First-principles data

We ran r2SCAN on tau-AlMn and found that its formation energy is -0.32 eV per atom. As measured, AlMn (phase not stated) has a formation enthalpy of -43.4 kJ/mol.

We ran HSE06 on CuO4Y2 in Cmce and found that its theoretical band gap is 2.87 eV.

When BiIrO3 in Pn-3 is calculated with r2SCAN+rVV10, the ρ_calc is 11.46 g/cm3, the decomposition energy (negative if stable) is 206 meV per atom, the cohesive energy E_c is 4.66 eV per atom and the density of states at the Fermi level is 0.30 per eV per atom.

We ran r2SCAN on CuNiSi2 in Cmcm and found that its V/N is 12.7 A^3/atom.

We ran r2SCAN+rVV10 on Ca2NI in R-3m and found that its formation energy is -1.42 eV per atom.

We ran r2SCAN on CaO4Y2 in Fd-3m and found that its net magnetization is 0.00 μB per atom.

We ran r2SCAN+U+rVV10 on BiCoGeO5 in Pm and found that its formation energy is -1.42 eV per atom.

When MgNiO2 in Pnnm is calculated with r2SCAN+U, the decomposition energy (negative if stable) is 107 meV per atom.

When AgBaTa in Pmmn is calculated with r2SCAN, the ρ_calc is 7.85 g/cm3, the decomposition energy (negative if stable) is 63 meV per atom, the cohesive energy E_c is 4.41 eV per atom and the density of states at the Fermi level is 0.92 per eV per atom.

We ran r2SCAN on Sn2GeSi in I-42d and found that its V/N is 27.9 A^3/atom.

When Cs2F6KSc in Fm-3m is calculated with a learned potential, Reuss's bound at 300 K, on a structure that the potential relaxed and DFT didn't, the Reuss-averaged bulk modulus B_R at 300 K (ML potential) is 35.4 GPa.

We ran r2SCAN on K2Te8Ti5 in Pm and found that its theoretical band gap is 0.00 eV.

When GeS7Sb2 in P63cm is calculated with r2SCAN+rVV10, the ρ_calc is 3.39 g/cm3, the decomposition energy (negative if stable) is 231 meV per atom and the cohesive energy E_c is 3.17 eV per atom.

We ran PBEsol on Heusler Co2TiSn in Fm-3m and found that its formation energy is -0.41 eV per atom. In experiments on it, the formation enthalpy is -154 kJ/mol, or -0.398 eV/atom (powder, 298 K, high-temperature direct synthesis calorimetry).

When SrSn2 in P-3m1 (start: HSE06) is calculated with G₀W₀@HSE06 with spin-orbit coupling, the G0W0 class margin is 0.80 eV, the E_inv (G0W0, negative for inverted bands) is -1.05 eV and the lasting inversion energy E_inv at the G_0W_0 level is -0.80 eV.

When AsMoO4 in Cc is calculated with r2SCAN+U, the net magnetization is 0.00 μB per atom.

When Ba3GeSe5 in I4/mcm is calculated with r2SCAN, the formation energy is -1.73 eV per atom.

We ran r2SCAN+rVV10 on BS3SeV in C2/m (remark: the magnetic order is undecided) and found that its energy of the lowest non-ferromagnetic order relative to the ferromagnetic state is 0.0 meV per magnetic atom.

We ran derived from the RPA on the spins' coupling (on r2SCAN+U's orbitals) on CrO2Sr in P4/mmm and found that its energy gain of the best antiparallel spin arrangement over parallel alignment in the random phase approximation is 244 meV per magnetic atom.

When BiFeO6Sr2 in P21/c (gap: own, wavelength: 589, thickness: 500) is calculated with r2SCAN+U with independent particles and r2SCAN+U's gap, the variation of the optical absorption onset with polarisation is 0.24 eV, the absorption coefficient at 589 nm is 4.22 per μm, the theoretical maximum solar cell efficiency for a film 500 nm thick is 16.8 % and the independent-particle electronic dielectric constant is 5.84.

When VSb2Se7 in P-1 is calculated with HSE06+D3, the formation energy is -0.33 eV per atom.

We ran r2SCAN on AuCoCu2GeRe in Pmma and found that its V/N is 13.7 A^3/atom.

We ran r2SCAN on La3Co4Ni11 in Cmmm and found that its V/N is 14.3 A^3/atom.

When AgSbSe in P-1 is calculated with G₀W₀@HSE06 with spin-orbit coupling, the E_inv (G0W0, negative for inverted bands) is 0.10 eV and the G0W0 class margin is 0.10 eV.

When S8Zr21 in I4/m is calculated with r2SCAN, the net magnetization is 0.00 μB per atom.

When Co2P2Sr in I4/mmm is calculated with PBEsol (remark: the magnetic order is undecided), the largest atomic magnetic moment is 0.33 μB, the J_s is 0.00 T, the unsigned degree of spin polarisation at E_F is 0.00 % and the energy of the lowest non-ferromagnetic order relative to the ferromagnetic state is -1 meV per magnetic atom.

We ran HSE06 on FNSSrZr in Amm2 and found that its theoretical minimum vertical gap between the valence and conduction bands is 2.53 eV and its theoretical band gap with SOC is 2.52 eV.

When V2WO6 in P42/mnm is calculated with r2SCAN+U, the V/N is 10.7 A^3/atom. In experiments on V2WO6 (P42/mnm), the volume is 10.54 Å³/atom (diffraction).

When CN4Zr2 in Immm is calculated with a learned potential, on a structure that the potential relaxed and DFT didn't, the volume of the MLFF-optimized structure without DFT optimization is 14.94 A^3/atom, the E_f (MLIP energy and geometry, not DFT-relaxed) is -1.107 eV per atom and the ML-potential decomposition energy (negative if stable, structure relaxed by the potential and not by DFT) is 31 meV per atom.

We ran r2SCAN+rVV10 on Bi2O5Ta in P-1 and found that its formation energy is -2.11 eV per atom.

We ran r2SCAN+U on FeO5RuSc in C2/m and found that its formation energy is -2.18 eV per atom.

When B4Fe4O16Pb3Sr in Pm is calculated with r2SCAN+U+rVV10, the net magnetization is 0.00 μB per atom.